Computed values

r2SCAN meta-GGA run on tetragonal PtAl4Pb in P4/mmm, no. 123 finished: heat of formation = -0.33 eV/atom
DFT-LDA run on tetragonal LiCuBi2O2S2 in P-4m2, no. 115 finished: heat of formation = -1.10 eV/atom
PET-OMat-S (machine-learned potential) run on monoclinic Pt3AgNi4 in P2/m, no. 10 finished: heat of formation = 0.01 eV/atom
DFT (PBEsol) run on trigonal Sc2Au4Cd3 in P-3m1, no. 164 finished: heat of formation = -0.52 eV/atom
WC run on tetragonal NiAgGa4 in P4/mmm, no. 123 (remark: doubtful: it includes the strain energy of another functional's geometry) finished: heat of formation = -0.14 eV/atom
r2SCAN meta-GGA run on tetragonal Be4CdTe5 in I-4m2, no. 119 finished: heat of formation = -0.45 eV/atom
vdW-DF-C09 run on trigonal BaZn2P2 in P-3m1, no. 164 finished: heat of formation = -0.67 eV/atom
HSE06 hybrid DFT run on K4Zn4As2BiSb in I4mm finished: heat of formation = -0.44 eV/atom
DFT-LDA run on trigonal Bi4Sb2Se3 in P-3m1, no. 164 (remark: doubtful: it includes the strain energy of another functional's geometry) finished: heat of formation = -0.14 eV/atom
HSE06 hybrid DFT run on LaScWO6 in P312 finished: heat of formation = -3.11 eV/atom
DFT (PBEsol) run on tetragonal Zr4CrMn3 in P4/mmm, no. 123 (remark: doubtful) finished: heat of formation = 0.02 eV/atom
RPA@r²SCAN run on Cr2N in P42/mnm finished: heat of formation = -0.33 eV/atom; vs measured: Cr2N (P-31m): formation enthalpy = -114 kJ/mol (298 K)
DFT-LDA run on Zr3Se2Te4 in P-3m1 (remark: doubtful: it includes the strain energy of another functional's geometry) finished: heat of formation = -1.01 eV/atom
DFT-LDA run on rhombohedral KYIn2Cl6 in R3, no. 146 (remark: doubtful: it includes the strain energy of another functional's geometry) finished: heat of formation = -1.75 eV/atom
PET-OMat-S (machine-learned potential) run on rhombohedral TiSi4C5 in R3m, no. 160 finished: heat of formation = -0.19 eV/atom
DFT (PBEsol) run on tetragonal Zr4CrFe3 in P4/mmm, no. 123 finished: heat of formation = -0.12 eV/atom
r2SCAN meta-GGA run on monoclinic LaY2Ni4Zn2 in C2/m, no. 12 finished: heat of formation = -0.42 eV/atom
r2SCAN meta-GGA run on tetragonal HfPd in P4/nmm, no. 129 finished: heat of formation = -0.64 eV/atom; vs measured: HfPd (Cmcm): formation enthalpy = -134.8 kJ/mol (high-temperature mixing calorimetry at 1400 K)
DFT (PBEsol) run on trigonal Fe2Co5Ni3 in P3m1, no. 156 finished: heat of formation = 0.02 eV/atom
PET-OMat-S (machine-learned potential) run on monoclinic Cu3AsS4 in Pm, no. 6 finished: heat of formation = -0.14 eV/atom; vs measured: Cu3AsS4 (phase not stated): formation enthalpy = -172.2 kJ/mol (298 K, EMF)
optB88-vdW run on triclinic C4H10Te in P1, no. 1 (remark: doubtful: it includes the strain energy of another functional's geometry) finished: heat of formation = -0.10 eV/atom
r2SCAN meta-GGA run on triclinic Cd5S2Se2Te in P1, no. 1 finished: heat of formation = -0.62 eV/atom
PET-OMat-S (machine-learned potential) run on monoclinic TiV2TaC4 in P2/m, no. 10 finished: heat of formation = -0.62 eV/atom
MACE-MPA-0 (machine-learned potential) run on ScMn2Sn2 in I4/mmm (remark: not the ground state) finished: heat of formation = -0.09 eV/atom
OFR2 run on orthorhombic GeSn2Se2Te in Fmm2, no. 42 finished: heat of formation = -0.28 eV/atom
BEEF-vdW run on cubic FeCo2Pb in Fm-3m, no. 225 finished: heat of formation = 0.34 eV/atom
HSE06 hybrid DFT run on monoclinic Ti2NbMoSe8 in Cm, no. 8 (remark: doubtful: it includes the strain energy of another functional's geometry) finished: heat of formation = -0.94 eV/atom
HSE06 hybrid DFT run on Y3Sc3Zn2N2 in R-3m finished: heat of formation = -0.95 eV/atom
PET-OMat-S (machine-learned potential) run on tetragonal NbCo2Al5 in I4/mmm, no. 139 finished: heat of formation = -0.48 eV/atom
DFT-LDA run on tetragonal Cd3PbS3Se in P4/mmm, no. 123 finished: heat of formation = -0.52 eV/atom
TPSS run on tetragonal CaScTl6 in P4/mmm, no. 123 (remark: doubtful: it includes the strain energy of another functional's geometry) finished: heat of formation = -0.18 eV/atom
MS1 run on tetragonal VPt5 in P4/mmm, no. 123 finished: heat of formation = -0.32 eV/atom